DFT results

MACE-MPA-0 (machine-learned potential) gives NbN [Fm-3m] a Voigt–Reuss–Hill shear modulus of 63.74 GPa, a Hill-averaged Young's modulus of 179.8 GPa, an E − E(I41md) of 62.87 meV/atom, a Poisson's ratio νH in the Hill approximation of 0.410, a speed of sound (longitudinal, polycrystalline) of 7.220 km s⁻¹ and a polycrystalline transverse sound velocity of 2.813 km s⁻¹. Measurements on it find a shear modulus of 165 GPa (Voigt average of elastic constants measured by neutron scattering), a Young's modulus of 360 GPa (cubic, 298 K) and a Poisson's ratio of 0.26 (sound velocity). Measurements on NbN (hexagonal epsilon-NbN, P63/mmc) find a longitudinal speed of sound of 8.77 km/s (ceramic, 300 K, ultrasonic interferometry) and a transverse speed of sound of 4.91 km/s (ceramic, 300 K, ultrasonic interferometry).

DFT (r2SCAN) predicts that Zr2AlC MAX phase [P63/mmc] (-1% biaxial strain in the (0001) plane) has an εzz (z normal to the (0001) plane) of 0.550 %.